We ran DFT (LDA) on Sn3S2Se4 (space group Cm) and found that its E_form is -0.37 eV atom⁻¹.
We ran DFT (LDA) on Cs2Pb2Cl3Br3 (space group Amm2) (remark: doubtful: it includes the strain energy of another functional's geometry) and found that its E_form is -1.57 eV atom⁻¹.
We ran DFT-PBEsol on a nanosheet of BiGaS3 and found that its E_form is -0.44 eV atom⁻¹.
We ran DFT-r2SCAN on CsK3Ag4Ti2Te8 (space group Amm2) and found that its E_form is -0.84 eV atom⁻¹.
When Hf5CP2N2 (space group Cm) is calculated with DFT-r2SCAN, the E_form is -1.37 eV atom⁻¹.
We ran DFT-PBEsol on BaSrHf2O6 (space group Cmmm) (remark: doubtful: it includes the strain energy of another functional's geometry) and found that its E_form is -3.43 eV atom⁻¹.
We ran DFT (LDA) on HfZrS3Se (space group Cm) (remark: doubtful: it includes the strain energy of another functional's geometry) and found that its E_form is -1.70 eV atom⁻¹.
We ran vdW-DF-cx on LaYTaNbO8 (space group C2) (remark: doubtful: it includes the strain energy of another functional's geometry) and found that its E_form is -3.41 eV atom⁻¹.
We ran DFT-PBE on Pd4Se3S5 (space group R3) and found that its E_form is -0.21 eV atom⁻¹.
When ordered GaP0.5Sb0.5 (space group P3m1) is calculated with DFT (LDA) (remark: doubtful: it includes the strain energy of another functional's geometry), the E_form is -0.18 eV atom⁻¹.
Experimentally, KI (Fm-3m) has a formation enthalpy of -327.9 kJ/mol (compiled standard enthalpy). We ran DFT-PBEsol on B1 potassium iodide (remark: doubtful: it includes the strain energy of another functional's geometry) and found that its E_form is -1.63 eV atom⁻¹.
We ran PBE+D3 on defect chalcopyrite CdIn2Se4 (space group I-4) (remark: doubtful: it includes the strain energy of another functional's geometry) and found that its E_form is -0.60 eV atom⁻¹.
We ran DFT (LDA) on InAlGa4As6 (space group P3m1) (remark: doubtful: it includes the strain energy of another functional's geometry) and found that its E_form is -0.30 eV atom⁻¹.
When ordered Ge0.5Si0.5O2 (space group Pmn21) is calculated with DFT-r2SCAN (remark: doubtful: it includes the strain energy of another functional's geometry), the E_form is -2.36 eV atom⁻¹.
When ordered Sn0.75Si0.25 (space group P1) is calculated with MACE-MPA-0 (machine-learned potential) (remark: doubtful), the E_form is 0.16 eV atom⁻¹.
When a nanosheet of 1T-platinum(IV) selenide (space group P-3m1) (1 layer thick) is calculated with DFT (LDA) (remark: doubtful: it includes the strain energy of another functional's geometry), the E_form is -0.32 eV atom⁻¹.
When lacunar spinel GaNb4Se8 is calculated with PET-OMat-S (machine-learned potential), the E_form is -0.81 eV atom⁻¹.
When Cd3Hg2SeTe4 (space group I-4m2) is calculated with WC (remark: doubtful: it includes the strain energy of another functional's geometry), the E_form is -0.27 eV atom⁻¹.
When Ta2NbGe6 (space group C222) is calculated with vdW-DF-cx (remark: doubtful: it includes the strain energy of another functional's geometry), the E_form is -0.27 eV atom⁻¹.
When InGa2P3 (space group Imm2) is calculated with PET-OMAD-S (machine-learned potential), the E_form is -0.32 eV atom⁻¹.
When VMoN2 (space group P-3m1) is calculated with PET-OMat-S (machine-learned potential), the E_form is -0.81 eV atom⁻¹.
We ran DFT-r2SCAN on Lu4O3S3 (space group Pm) (remark: doubtful: it includes the strain energy of another functional's geometry) and found that its E_form is -3.03 eV atom⁻¹.
We ran PET-OMat-S+D3(BJ) (machine-learned potential) on AsSbS3 (space group C2/m) and found that its E_form is -0.26 eV atom⁻¹.
When CsK3Ag2Bi2 (space group Pm) is calculated with SevenNet-0 (machine-learned potential), the E_form is -0.35 eV atom⁻¹.
When PtPdGeSi (space group Pmn21) is calculated with DFT-PBEsol, the E_form is -0.61 eV atom⁻¹.
When Na2PNbS6 (space group R3) is calculated with DFT-PBEsol (remark: doubtful: it includes the strain energy of another functional's geometry), the E_form is -0.59 eV atom⁻¹.
We ran MACE-MPA-0 (machine-learned potential) on Bi2Al4O9 (space group Pbam) and found that its E_form is -2.61 eV atom⁻¹.
We ran DFT (LDA) on SnGe3Si2N8 (space group Pm) (remark: doubtful: it includes the strain energy of another functional's geometry) and found that its E_form is -0.58 eV atom⁻¹.
We ran optB88-vdW on NbMoS3Se (space group P3m1) (remark: doubtful: it includes the strain energy of another functional's geometry) and found that its E_form is -1.08 eV atom⁻¹.
We ran LAK on MgCdAl3InS8 (space group R3m) (remark: doubtful: it includes the strain energy of another functional's geometry) and found that its E_form is -1.19 eV atom⁻¹.
As measured, CdS (F-43m) has a formation enthalpy of -148 kJ/mol, or -0.765 eV per atom (give or take 0.022, at 298 K, by oxide melt solution calorimetry). We ran RPBE on zinc-blende cadmium monosulfide (space group F-43m) (remark: doubtful: it includes the strain energy of another functional's geometry) and found that its E_form is -0.62 eV atom⁻¹.
When zinc metagermanate (space group C2/m) is calculated with PBE+D3(BJ), the E_form is -1.51 eV atom⁻¹.